Calculated properties

According to mBJ, Cu at the Zn position (Cu<sub>Zn</sub>) in cubic Mg<sub>3</sub>ZnO<sub>4</sub> (space group Pm-3m) (1 out of 4) (remark: doubtful) has a total magnetization of the cell of 1 μ_B and a maximum site-projected spin moment of 0.705 μ_B.
According to optB88-vdW, orthorhombic SnSi<sub>2</sub>CGe<sub>2</sub> (space group Imm2) (remark: doubtful: it includes the strain energy of another functional's geometry) has an E<sub>f</sub> of 0.4 eV per atom.
According to PET-OMAD-S (machine-learned potential), a neutral Ti vacancy in TiZrCN (space group R3m) (28-atom cell, from the pure elements) has a defect formation energy of 6.4 eV.
According to GGA-PBEsol, an atomically thin sheet of GeCrTe<sub>3</sub> has a CBM depth below vacuum of 4.6 eV.
According to r²SCAN+D3(BJ), monoclinic SnGeSe<sub>4</sub> (space group P2/m) has an E<sub>f</sub> of -0.3 eV per atom.
At the GGA-PBEsol level, Si at the Al position (Si<sub>Al</sub>) in monoclinic Mn<sub>2</sub>AlAs (space group P2<sub>1</sub>) (x_Si = 25%) (remark: doubtful: the average over energy may be far from the value at the Fermi level itself, and can even change the other way) shows an electronic density of states near the Fermi level (within about 0.4 eV) of 0.671 states/eV per atom and a near-E<sub>F</sub> spin polarization of -16.23 %.
At the PBE+D2 level, a neutral Mo-site vacancy (V<sub>Mo</sub>) in trigonal TiMoS<sub>2</sub>Se<sub>2</sub> (space group P3m1) (cell size N<sub>atoms</sub> = 24) shows an electronic density of states near the Fermi level (within about 0.4 eV) of 0.477 states/eV per atom.
At the LDA level, the (0 1 0) face of C54 TiSi<sub>2</sub> (t<sub>film</sub> = 6.1 Å) (remark: doubtful: it includes the strain energy of another functional's geometry) shows a surface formation energy of 2.3 J m⁻².
According to GGA-PBEsol, a neutral S-site vacancy (V<sub>S</sub>) in tetragonal ZnS (space group I-4m2) ((001) biaxial strain ε = -1%, 32-atom cell, S-rich limit) has a defect formation energy of 3.7 eV.
At the GGA-PBEsol level, the (1 1 1) face of L12 HfAl<sub>3</sub> (space group Pm-3m) (t<sub>film</sub> = 16.4 Å) shows a surface formation energy of 1.2 J m⁻².
At the r²SCAN level, the (1 1 0) face of zinc-blende InP (t<sub>film</sub> = 6.2 Å) shows a CBM depth below vacuum of 4.6 eV. Measurements on it find an electron affinity of 4.4 eV ((110) face, derived from the photoelectric threshold).
At the LDA level, an atomically thin sheet of monoclinic TiSnS<sub>2</sub>Se<sub>2</sub> (space group Pm) (layer count 2) (remark: doubtful) shows a workfunction of 6.1 eV.